{"formula": "chalcopyrite copper iron sulfide", "xc": "r2SCAN", "largest atomic magnetic moment [Bohr magnetons]": 3.36, "magnetic polarization J [T]": 0.00, "E(lowest non-FM order) − E(FM) [meV per magnetic atom]": -392, "measured": "ordered moment = 3.9 μB (chalcopyrite, for Fe)"}
{"formula": "Lu(OH)2Cl", "sg": "P21/m", "xc": "HSE06", "theoretical electronic band gap [eV]": 6.38}
{"formula": "As₄Cu₃TaTi", "sg": "P-43m", "xc": "r2SCAN", "net spin moment [μB/atom]": 0.00}
{"formula": "C₂H", "sg": "R-3m", "xc": "DD-RSH-CAM", "theoretical electronic band gap [eV]": 5.74}
{"formula": "GeI₂Te₃", "sg": "P-3m1", "xc": "rev-vdW-DF2", "net spin moment [μB/atom]": 0.00}
{"formula": "tetragonal lanthanum vanadate", "sg": "I4₁/amd", "xc": "HSE06", "theoretical direct gap Eg^dir [eV]": 4.61, "theoretical energy gap including spin-orbit interaction [eV]": 4.58, "measured": "LaVO4 (monoclinic monazite, P21/c): band gap = 3.5 eV (powder)"}
{"formula": "BrClIn₂Te₂", "sg": "Pm", "xc": "optB86b-vdW", "ρ_calc [g/cm^3]": 4.87, "energy relative to competing phases [meV per atom]": 27}
{"formula": "NbSiTa₂", "sg": "I-4", "xc": "r2SCAN", "r.m.s. velocity on the Fermi surface [10⁵ m/s]": 1.82}
{"formula": "AsKTe₂", "sg": "R-3m", "xc": "r2SCAN", "high-frequency dielectric constant ε∞": 14.08}
{"formula": "CsMnP", "sg": "P4/nmm", "xc": "r²SCAN+rVV10", "heat of formation [eV atom⁻¹]": -0.69}
{"formula": "MgTi2O2(PO4)2", "sg": "P-1", "xc": "r2SCAN", "mean atomic volume [Å^3/atom]": 11.4}
{"formula": "strontium carbonate", "sg": "P6₃mc", "xc": "r²SCAN, of the electrons alone, at long wavelengths", "refractive index": 1.628, "birefringence": 0.151, "measured": "SrCO3 (Pnma): refractive index = 1.61 (at 589 nm); SrCO3 (strontianite, Pnma): size of the birefringence = 0.148 (at 589 nm, gamma minus alpha)"}
{"formula": "F₆HfPb", "sg": "Fm-3m", "xc": "HSE06", "theoretical electronic band gap [eV]": 7.08}
{"formula": "SnSiP", "sg": "P-3m1", "xc": "vdW-DF-cx", "heat of formation [eV atom⁻¹]": -0.06}
{"formula": "bromine monochloride", "sg": "Cmcm", "xc": "r²SCAN+rVV10", "maximum zone-center phonon frequency (no LO–TO splitting) [cm^-1]": 278, "Raman shift of the strongest line from 150 to 450 cm⁻¹ [cm^-1]": 227, "Raman scattering efficiency of the strongest peak in the 150–450 cm⁻¹ range [10⁻⁹ per cm and steradian]": 2774.5, "total Raman scattering efficiency in the 150–450 cm⁻¹ range (excluding LO modes) [10⁻⁹ per cm and steradian]": 3806.9, "peak area of the strongest Raman mode in the 150–450 cm⁻¹ region normalized to the area of the entire spectrum [%]": 57}
{"formula": "PPaPt", "sg": "P6₃/mmc", "xc": "r2SCAN", "r.m.s. velocity on the Fermi surface [10⁵ m/s]": 1.97}